First-principles data

Formula  Space group  Case  Theory  Remark  Bulk modulus [GPa]  measured
ZnGeCSe  I212121  -  SevenNet-l3i5 (machine-learned potential)  -  81  -
KBeSb  P63/mmc  -  PET-MAD-S 1.6 (machine-learned potential)  -  33  -
Cd3S2Se  I-4m2  -  PBE+D3(BJ)  -  56  -
ScCu2GaO4  C2/m  -  DFT (PBEsol)  -  154  -
BaAlGe  P-6m2  -  DFT (PBEsol)  -  48  -
FeVO4  Cmmm  -  MACE-MPA-0 (machine-learned potential)  not the ground state  165  FeVO4 (P2/c): bulk modulus = 174 GPa (high-pressure powder XRD)
GaAs  Pa-3  on the lattice of InAs  PET-OMat-S (machine-learned potential)  -  17  unstrained GaAs (F-43m): bulk modulus = 75.5 GPa (300 K, adiabatic)
Y3Sc2N5  R-3m  -  PET-OMAD-S+D3(BJ) (machine-learned potential)  -  182  -
TiCrC2  P4/mmm  -  DFT (PBEsol)  doubtful  303  -
AgTaW2  Cmm2  -  PET-OMat-S (machine-learned potential)  -  191  -
Ba3HfZrSnO9  Amm2  -  MACE-MPA-0 (machine-learned potential)  -  145  -
CuO  P42/mmc  -  DFT (PBEsol)  -  164  -
Ru4Ge3Si  R3  -  PET-OMat-S+D3(BJ) (machine-learned potential)  -  191  -
ZnGeN2  R-3m  -  DFT (PBE)  -  192  -
Bi2SbTe3  P3m1  -  DFT-LDA  -  44  -
Al7P3Sb4  Imm2  -  PET-OMat-S (machine-learned potential)  -  60  -
Zn6S2Se3Te  P3m1  -  DFT (PBEsol)  -  66  -
Hg4CdSeTe4  I-4  -  Stillinger-Weber (force field)  -  44  -
Cu3In2GaSe6  P-4m2  -  SevenNet-0 (machine-learned potential)  -  52  -
Cu2InSb  Pmma  -  MACE-MPA-0 (machine-learned potential)  -  69  -
perovskite YGaO3  Pnma  -  MACE-MPA-0 (machine-learned potential)  -  178  -
Li2Cr3NbO8  R-3m  -  MACE-MPA-0 (machine-learned potential)  not the ground state  104  -
Ni9Pt2Co  P4/mmm  -  MACE-MPA-0 (machine-learned potential)  -  219  -
wurtzite CdSe  P63mc  -  PBE+D3(BJ)  -  50  bulk modulus = 53 GPa (wurtzite)
RhNi2AgAl4  P4/mmm  -  PET-OMat-S (machine-learned potential)  -  146  -
SnZrO3  Pm-3m  -  SCAN  -  172  -
InSb  -  -  PET-MAD-S 1.6+D3(BJ) (machine-learned potential)  -  45  bulk modulus = 47.4 GPa (zincblende)
Au2SiS3  Cc  -  PET-OMat-S (machine-learned potential)  -  16  -
Pb4BeS4Se  Cm  -  PET-OMat-S (machine-learned potential)  -  25  -
HfZr3Si3Ge  Pm  -  PET-OMat-S (machine-learned potential)  -  136  -
hcp Fe  -  -  DFT (PBE)  -  292  Fe (Im-3m): bulk modulus = 160 GPa (approximate value)
ZrTi3Si3Ge  Pm  -  PET-OMAD-S (machine-learned potential)  -  138  -